{"compound": "trigonal zinc dichloride (ZnCl2)", "space_group": "P3_121", "method": "HSE06", "calculated smallest direct band-gap energy Eg,dir [eV]": 5.55}
{"compound": "monoclinic Cs2Si2Se5", "space_group": "C2/c", "method": "HSE06", "calculated smallest direct band-gap energy Eg,dir [eV]": 3.54}
{"compound": "orthorhombic distrontium silicide", "method": "HSE06", "calculated smallest direct band-gap energy Eg,dir [eV]": 0.81}
{"compound": "trigonal strontium zinc tantalate (Sr3ZnTa2O9)", "space_group": "P-3m1", "method": "HSE06", "calculated smallest direct band-gap energy Eg,dir [eV]": 5.29}
{"compound": "orthorhombic Al4Sb2O9", "space_group": "Pbam", "method": "HSE06", "calculated smallest direct band-gap energy Eg,dir [eV]": 4.21}
{"compound": "trigonal Bi4GeTe6S", "space_group": "P-3m1", "method": "HSE06+D3", "calculated smallest direct band-gap energy Eg,dir [eV]": 0.61, "ρ [g/cm^3]": 7.89, "ΔE vs. competing phases [meV atom⁻¹]": 16}
{"compound": "monoclinic cesium tetrafluoroarsenite (CsAsF4)", "space_group": "P2_1", "method": "r2SCAN", "calculated smallest direct band-gap energy Eg,dir [eV]": 5.24}
{"compound": "tetragonal Sn2AlCuP4", "space_group": "I-4", "method": "HSE06", "calculated smallest direct band-gap energy Eg,dir [eV]": 1.51, "ρ [g/cm^3]": 4.25, "ΔE vs. competing phases [meV atom⁻¹]": 2}
{"compound": "monoclinic BiBa2TlS4", "space_group": "P2/c", "method": "HSE06", "calculated smallest direct band-gap energy Eg,dir [eV]": 2.32}
{"compound": "cubic sodium tetrathiophosphate (Na3PS4)", "space_group": "I-43m", "method": "HSE06", "calculated smallest direct band-gap energy Eg,dir [eV]": 3.33, "observed": "Na3PS4 (P-421c): band gap 4.05 eV (powder, UV-vis diffuse reflectance)"}
{"compound": "orthorhombic BiSn2K2As", "space_group": "Pmc2_1", "method": "HSE06", "calculated smallest direct band-gap energy Eg,dir [eV]": 0.55, "ρ [g/cm^3]": 4.71}
{"compound": "orthorhombic dipotassium peroxide (K2O2)", "space_group": "Cmce", "method": "HSE06", "calculated smallest direct band-gap energy Eg,dir [eV]": 4.23}
{"compound": "orthorhombic NaK3F4", "space_group": "Fmm2", "method": "HSE06", "calculated smallest direct band-gap energy Eg,dir [eV]": 8.09}
{"compound": "monoclinic Pa2CaN4", "space_group": "P2/m", "method": "HSE06", "calculated smallest direct band-gap energy Eg,dir [eV]": 3.01, "calculated band gap including spin-orbit coupling [eV]": 2.28}
{"compound": "SrAgTeF", "space_group": "P4/nmm", "method": "r2SCAN+rVV10", "calculated smallest direct band-gap energy Eg,dir [eV]": 1.88}
{"compound": "ZrI2", "space_group": "Pmn21", "method": "HSE06", "calculated smallest direct band-gap energy Eg,dir [eV]": 0.72, "observed": "band gap 0.1 eV (β (WTe2 type), approximate, electrical)"}